First-principles data

DFT-LDA predicts that SnCdO2 in P4/nmm (at 0.5 GPa) has a cell volume per atom of 15 A^3/atom. r2SCAN meta-GGA gives diamond-cubic Ge in Fd-3m a cell volume per atom of 23 A^3/atom. As measured, it has a volume of 22.64 Å³/atom (298 K, diffraction). PET-OMat-S (machine-learned potential) predicts that Zr2YNaO6 in Amm2 (at 3 GPa) has a cell volume per atom of 14 A^3/atom. DFT (PBE) predicts that In5AlAs6 in Immm has a cell volume per atom of 25 A^3/atom. r2SCAN+D3(BJ)-ATM predicts that kappa-Al2O3 (+2% biaxial strain in the (001) plane) has a cell volume per atom of 9 A^3/atom. As measured, unstrained Al2O3 (Pna21) has a volume of 8.97 Å³/atom (diffraction). DFT (PBE) predicts that ZnCdSb4 in F222 has a cell volume per atom of 31 A^3/atom. DFT (PBEsol) gives Pt2SiGe3 in Cm a cell volume per atom of 19 A^3/atom. DFT (PBEsol) gives alpha-quartz SiO2 in P3_221 (at 8 GPa) a cell volume per atom of 11 A^3/atom. Experimentally, SiO2 (P3221) at ambient pressure has a volume of 12.56 Å³/atom (diffraction). PET-OMat-S (machine-learned potential) gives Pb3S2Se in P2/m a cell volume per atom of 28 A^3/atom. revPBE gives cubic perovskite TiBaO3 (-3.6% uniaxial strain along [111]) a cell volume per atom of 13 A^3/atom. Experimentally, unstrained TiBaO3 (Pm-3m) has a volume of 12.89 Å³/atom (diffraction). GFN1-xTB (tight binding) predicts that CuPt-ordered AlGaAs2 in R3m has a cell volume per atom of 23 A^3/atom. PET-OMat-S (machine-learned potential) gives monoclinic In2Ge2O7 (+2% uniaxial strain along [010]) a cell volume per atom of 14 A^3/atom. Experiment gives unstrained In2Ge2O7 (C2/m) a volume of 12.73 Å³/atom (300 K, diffraction). DFT (PBEsol) gives Pt2Pd in Immm a cell volume per atom of 15 A^3/atom. CHGNet 0.3.0 (machine-learned potential) gives V2NbHfO8 in P2 a cell volume per atom of 13 A^3/atom. PBE+D3(BJ) gives SbGaNAs in Pmm2 a cell volume per atom of 19 A^3/atom. MACE-MPA-0 (machine-learned potential) gives OsCaSr2O6 in Fm-3m a cell volume per atom of 14 A^3/atom. PBE+D3 gives cubic BiAuCa a cell volume per atom of 27 A^3/atom. When it is measured, the volume is 26.80 Å³/atom (diffraction). MACE-MPA-0 (machine-learned potential) gives Al2LuLaO6 in I-42m (+2% uniaxial strain along [110]) a cell volume per atom of 11 A^3/atom. DFT (PBEsol) gives Ni3Co4Mn in P-4m2 (-0.8% biaxial strain in the (100) plane) a cell volume per atom of 10 A^3/atom. PBE+D3(BJ) gives BiS3 in R3m a cell volume per atom of 24 A^3/atom. DFT-LDA gives GaCr4SiC2 in P-6m2 a cell volume per atom of 10 A^3/atom. DFT (PBEsol) gives Ni in Im-3m (at 4.5 GPa) a cell volume per atom of 10 A^3/atom. In experiments on Ni (Fm-3m) at ambient pressure, the volume is 10.94 Å³/atom (diffraction). DFT (PBE) predicts that WNbO4 in Cmmm (+3.6% biaxial strain in the (001) plane) has a cell volume per atom of 12 A^3/atom. DFT (PBE) predicts that GeZrO3 in Amm2 has a cell volume per atom of 15 A^3/atom.